Computed values

DFT-PBE gives Au_{Mg} (next to 1 S and 3 Se) in Cd4Mg2S5Se in P3m1, no. 156 (site fraction 1/6) (remark: doubtful: the moment doesn't fit the electron count, so bands are partly filled on this k-mesh) a total spin magnetic moment of the cell of 0.556 μ_B and a maximum atom-resolved spin moment of 0.133 μ_B.
rev-vdW-DF2 predicts that a neutral Te-on-Se antisite (next to 3 Mo) in TiMoSe2Te2 in P3m1 (24-atom cell) has an avg. 1NN radial relaxation around the defect (+ outward, − inward) of 0.054 Å and a maximum displacement of a host atom from its unrelaxed position of 0.054 Å.
AM05 gives ZrTiO4 in P21/m a computed minimum direct band gap of 3.283 eV. Experimentally, ZrTiO4 (alloy, Pbcn) has a band gap of 3.65 eV (diffuse reflectance at room temperature).
HSE06@PBE predicts that an ultrathin sheet of HfSSe in P3m1, no. 156 (1 monolayer) has a computed minimum direct band gap of 2.588 eV.
DFT-PBEsol gives CoCu2 in I4/mmm, no. 139 an average DOS within approximately ±0.2 eV of the Fermi level of 0.824 states/eV per atom, an average Fermi velocity of 3.544 10⁵ m/s, a spin polarization P close to the Fermi level of -61.65 % and a maximum atom-resolved spin moment of 1.575 μ_B.
DFT-PBEsol gives Ge3Sn in I-42d, no. 122 a D_calc of 6.817 g/cm³, an average nearest-neighbour interatomic distance of 2.693 Å, an a-axis lattice constant of 7.492 Å, a unit-cell parameter c of 5.843 Å, an average nearest-neighbor distance around Sn (CN = 6) of 2.884 Å and an average nearest-neighbor distance around Ge (CN = 6) of 2.786 Å.
SevenNet-0 (machine-learned potential) gives LaNi2Si in R-3m, no. 166 a formation energy from the elements of -0.67 eV/atom.
LAK predicts that Ag4Gd3Li in Im-3m, no. 229 has a magnetization M of 3.09 μB/atom.
DFT (r2SCAN) predicts that GeO8SiSn2 in Imm2, no. 44 has a formation energy from the elements of -2.01 eV/atom.
WC predicts that C3Si in P-4m2, no. 115 (+1% biaxial strain in the (001) plane) has a computed largest eigenvalue gap in the neighborhood of the Fermi level of 1.325 eV and a computed HOMO-LUMO energy gap ΔEHL of 1.325 eV.
DFT (r2SCAN) predicts that Cu_{Cd} in zinc-blende cadmium(II) selenide in F-43m, no. 216 (site fraction 1/16) has a computed largest eigenvalue gap in the neighborhood of the Fermi level of 0.790 eV and a computed HOMO-LUMO energy gap ΔEHL of 0.000 eV. As measured, undoped CdSe (zincblende, F-43m) has a band gap of 1.7 eV (300 K).
DFT-PBE predicts that cubic strontium difluoride has a computed minimum direct band gap of 7.156 eV.
DFT-PBE gives the (11-20) face of Cs2O (dicesium oxide) in R-3m, no. 166 (film thickness 10.7 Å) an electron affinity χ of 1.55 eV. Experimentally, Cs2O (R-3m) has an electron affinity of 0.6 eV (approximate).
MACE-MPA-0 (machine-learned potential) predicts that CoPRe(001) surface in Pnma, no. 62 (film thickness 10.1 Å) has a surface energy σ of 2.20 J m-2.
DFT-PBEsol gives a neutral Li interstitial in stishovite (SiO2) in P42/mnm (under +1.5% of biaxial strain in the (001) plane, 24-atom cell) a maximum displacement of a host atom from its unrelaxed position of 0.164 Å.
MACE-MPA-0+D3(BJ) (machine-learned potential) predicts that an ultrathin sheet of CdCl4Zn in C2/m, no. 12 (1 monolayer) has a formation energy from the elements of -1.22 eV/atom.
DFT (r2SCAN) gives Ba substituting for Y in tetragonal YOCl in P4/nmm (1 in 8) an a-axis lattice constant of 3.878 Å, a unit-cell parameter c of 7.260 Å, an average distance from the dopant site to its 4 nearest neighbors of 2.626 Å and a ΔV/V (per-atom volumes) of 7.691 %.
DFT (r2SCAN) predicts that V_{P}^0 in TiP (titanium(III) phosphide) in Fm-3m, no. 225 (32-atom supercell) has an average DOS within approximately ±0.4 eV of the Fermi level of 0.633 states/eV per atom.
DFT (r2SCAN) predicts that PtTe2 (platinum ditelluride) in P-3m1, no. 164 has an a-axis lattice constant of 4.046 Å and a unit-cell parameter c of 5.518 Å. When PtTe2 (P-3m1) is measured, a = 4.01, c = 5.201 Å (CdI2 type).
DFT-PBEsol predicts that N2TiZr(110) surface in P4/mmm, no. 123 (film thickness 4.5 Å) has a work function φ of 2.03 eV.
DFT-PBE predicts that Nb2WMo2 in Fmm2 has a computed band gap of 0.00 eV.
DFT-PBE gives Cd_{In} (site 2 of 4) in As4In7Sb3 in P1, no. 1 (site fraction 1/14) a substitution energy E_sub of 0.56 eV.
PET-MAD-S 1.6 (machine-learned potential) predicts that Sn substituting for As in In2GaAsSb2 in Pmn21 (1 in 4) has a substitution energy E_sub of 1.20 eV.
PET-OMat-S (machine-learned potential) predicts that RuCo5 in C2/m has a formation energy from the elements of 0.11 eV/atom.